Calculated properties

Compound	Space group	System	expt.	Functional	Remark	Result
B₇NP₆	I4̄m2	-2.4% uniaxial strain parallel to [001]	-	r²SCAN	without LO-TO splitting	highest zone-center phonon 891 cm-1
Zn₂Ni₃Y	Cmmm	-	-	r²SCAN	-	volume 14.3 Å³/atom
ordered Mg₀.₄Zn₀.₆Se₀.₈Te₀.₂	Imm2	-	-	vdW-DF-C09	-	volume 25.7 Å³/atom
Li₃N	Pm3̄m	-1.5% uniaxial strain parallel to [001]	unstrained Li3N (P6/mmm): band gap 2.2 eV (300 K)	r2SCAN0	-	theoretical band gap 2.60 eV
Li2BiSbSe4	P2/m	-	-	HSE	without LO-TO splitting	highest zone-center phonon 235 cm-1
Sc₃As₂S	Immm	-	-	SOGGA11	-	density of states within about 0.2 eV of the Fermi level 0.308 states/eV per atom
BiYK₂SeS₃	Pm	-	-	HSE	-	electron effective mass 0.40 m_e
Hf₄AlN₄	I4/m	using the ScHf₄N₄ cell parameters	-	HISS	-	theoretical band gap 0.00 eV
In₂Ag	Fm3̄m	-	-	PET-OMAD-S (machine-learned potential)	-	Poisson's ratio (Hill average) 0.405; longitudinal speed of sound in a polycrystal 3.004 km/s; transverse speed of sound in a polycrystal 1.199 km/s; elastic Debye temperature 141.3 K
TiMo₂Te₆	C2/m	using the Zr₂TiTe₆ cell parameters	-	rVV10	-	density of states within about 0.2 eV of the Fermi level 0.636 states/eV per atom
orthorhombic BaSi₂	-	-3% uniaxial strain parallel to [010]	unstrained BaSi2 (Pnma): volume 29.03 Å³/atom (diffraction)	CHGNet 0.3.0 (machine-learned potential)	-	volume 29.5 Å³/atom
SnTiO3	P21/m	-2.4% biaxial strain in the (010) plane	-	LDA+U	-	theoretical smallest direct gap 2.202 eV
SnAg₂STeSe	Cc	-	-	optPBE-vdW	-	bulk modulus 39 GPa
In₂BaO₄	I4₁/amd	-	-	GGA-PBEsol	without LO-TO splitting	highest zone-center phonon 579 cm-1
ordered Hf₀.₂₅Ti₀.₇₅Se₂	P1	-	-	r²SCAN	-	density 6.100 g/cm³; mean distance to the nearest neighbour 2.548 Å; lattice constant a 6.273 Å; lattice constant b 6.422 Å; lattice constant c 6.529 Å; mean distance from Hf to its 7 nearest neighbours 2.707 Å
Co₂ZrP₂	P3̄m1	+1% uniaxial strain parallel to [112̄0]	-	r²SCAN	-	theoretical band gap 0.00 eV
MgCdSSe	P3m1	+3% biaxial strain in the (0001) plane	-	PET-MAD-S 1.6+D3(BJ) (machine-learned potential)	-	volume 26.1 Å³/atom
montroydite (HgO)	Pnma	-	-	GW (G0W0@r2SCAN)	-	theoretical smallest direct gap 3.077 eV
SrMg₂O₃	P3̄m1	-	-	GGA-PBEsol	-	volume 11.7 Å³/atom
Ti4MoNi	P4/mmm	-	-	HSE03	-	density of states within about 0.4 eV of the Fermi level 1.124 states/eV per atom
SnZr₃O₈	P4̄3m	-	-	rigid-ion Morse (force field)	-	lowest optical phonon at the zone centre (negative if imaginary) 104.4 cm⁻¹
CdSiN₂	I4̄2d	+2.4% biaxial strain in (001), no Poisson relaxation	-	r²SCAN	-	static dielectric constant 12.6
AuKCsP	P2₁/m	-	-	B3LYP	-	theoretical band gap 1.80 eV
TlCr₂	I4/mmm	-	-	GAM	-	lowest optical phonon at the zone centre (negative if imaginary) 149.4 cm⁻¹
ordered MgS₀.₂Te₀.₈	I4̄m2	-	-	LDA	-	hole mass (harmonic mean over directions) 0.446 m_e
Pb₂CsF₅	I4/mmm	+0.8% uniaxial strain parallel to [100]	-	GGA-PBEsol	-	volume 19.4 Å³/atom
Sr₄SbPBr₂	I4̄m2	-	-	optB88-vdW	-	volume 34.2 Å³/atom
BiAuNa₂	Cmcm	-	-	SevenNet-0 (machine-learned potential)	-	formation energy -0.38 eV/atom
ordered Mg₀.₅Hg₀.₂₅Zn₀.₂₅Te	P4̄m2	-	-	PET-MAD-S 1.6 (machine-learned potential)	without LO-TO splitting	highest zone-center phonon 292 cm-1
AgPdTi₆	Pm3̄	-	-	r²SCAN	-	volume 16.4 Å³/atom
RhSrO₆I	P312	-	-	GGA-PBEsol	-	formation energy -1.29 eV/atom
CaC₄S₄	I4₁/amd	-	-	r²SCAN	doubtful	electron effective mass 0.99 m_e